Simulation summary

ordered In0.75Ga0.25P (P-4m2), neutral v_In center (site 1 of 2), 32 atoms/cell by LDA → calculated widest band gap in the vicinity of the Fermi level 0.572 eV, calculated energy separation between the highest filled and lowest empty states 0.000 eV; vs measured: In0.75Ga0.25P (P63mc): band gap = 1.6 eV (nanostructure, 10 K, photoluminescence assigned to band-to-band emission)
In5Ga2P7 (P1), Sn_In center (site 3 of 5), 1 of 10 replaced by HSE → calculated widest band gap in the vicinity of the Fermi level 1.326 eV, calculated energy separation between the highest filled and lowest empty states 0.000 eV
MgAl2Se4 (I-4), neutral Al_Mg center, 56 atoms/cell by r2SCAN+D4 → calculated widest band gap in the vicinity of the Fermi level 3.078 eV, calculated energy separation between the highest filled and lowest empty states 0.000 eV
ScBiO3 (R-3), neutral v_Bi center, 30 atoms/cell by HSE (remark: doubtful) → calculated widest band gap in the vicinity of the Fermi level 2.045 eV, net spin magnetization integrated over the cell 0.000 Bohr magnetons, max. atomic spin moment ms 0.001 Bohr magnetons
ordered In0.5Ga0.5N (Cc), neutral Cu_i center, 32 atoms/cell by HSE → calculated widest band gap in the vicinity of the Fermi level 1.356 eV, calculated energy separation between the highest filled and lowest empty states 0.000 eV; vs measured: In0.5Ga0.5N (alloy, wurtzite, P63mc): band gap = 1.75 eV (film, 295 K, optical absorption)
Cs2GeSe3 (C2/m), Sb substituting for Se (site 1 of 3), 1 in 18 by GGA-PBEsol (remark: doubtful) → calculated widest band gap in the vicinity of the Fermi level 0.863 eV
LiRuF6 (P312), neutral H_i center, 24 atoms/cell by r²SCAN → calculated widest band gap in the vicinity of the Fermi level 1.305 eV, calculated energy separation between the highest filled and lowest empty states 0.000 eV
SrCaPb2Te4 (P2/m) by HSE → calculated widest band gap in the vicinity of the Fermi level 2.059 eV, calculated energy separation between the highest filled and lowest empty states 2.059 eV
TiSn2PtS8 (P-3m1), I_S center (site 2 of 4), 1 of 24 replaced by r2SCAN+rVV10 → calculated widest band gap in the vicinity of the Fermi level 0.701 eV, calculated energy separation between the highest filled and lowest empty states 0.000 eV
AlB4P3As2 (R3m), neutral Al-on-B antisite (site 4 of 4), 70-atom cell by LDA → calculated widest band gap in the vicinity of the Fermi level 0.298 eV, calculated energy separation between the highest filled and lowest empty states 0.298 eV
InAl5P6 (C222), neutral v_Al center (site 3 of 3), 24 atoms/cell by PBEsol0 (remark: doubtful: a hybrid seldom loses a moment, so this one has probably kept a false state from its start) → calculated widest band gap in the vicinity of the Fermi level 1.461 eV, calculated energy separation between the highest filled and lowest empty states 0.000 eV, net spin magnetization integrated over the cell 0.000 Bohr magnetons, max. atomic spin moment ms 0.000 Bohr magnetons
chalcopyrite ZnSiAs2 (I-42d), B_Si center, 1 of 8 replaced by HSE → calculated widest band gap in the vicinity of the Fermi level 1.730 eV, calculated energy separation between the highest filled and lowest empty states 0.000 eV; vs measured: undoped ZnSiAs2 (I-42d): band gap = 1.74 eV (experimental pseudodirect gap quoted from Landolt-Börnstein)
ordered LiTa0.5Nb0.5O3 (P4mm), W_Nb center, 1 of 4 replaced by optB88-vdW → calculated widest band gap in the vicinity of the Fermi level 1.890 eV, calculated energy separation between the highest filled and lowest empty states 0.000 eV
In3Ga3Al2P8 (Pm) by DSH → calculated widest band gap in the vicinity of the Fermi level 2.065 eV, calculated energy separation between the highest filled and lowest empty states 2.065 eV
Zn6S5Se (C222), neutral Se_i center, 24 atoms/cell by M06-2X → calculated widest band gap in the vicinity of the Fermi level 5.202 eV, calculated energy separation between the highest filled and lowest empty states 5.202 eV
thortveitite (Sc2Si2O7) (C2/m), Pb_Sc center, 16.7% Pb doping by SCAN → calculated widest band gap in the vicinity of the Fermi level 3.418 eV, calculated energy separation between the highest filled and lowest empty states 0.477 eV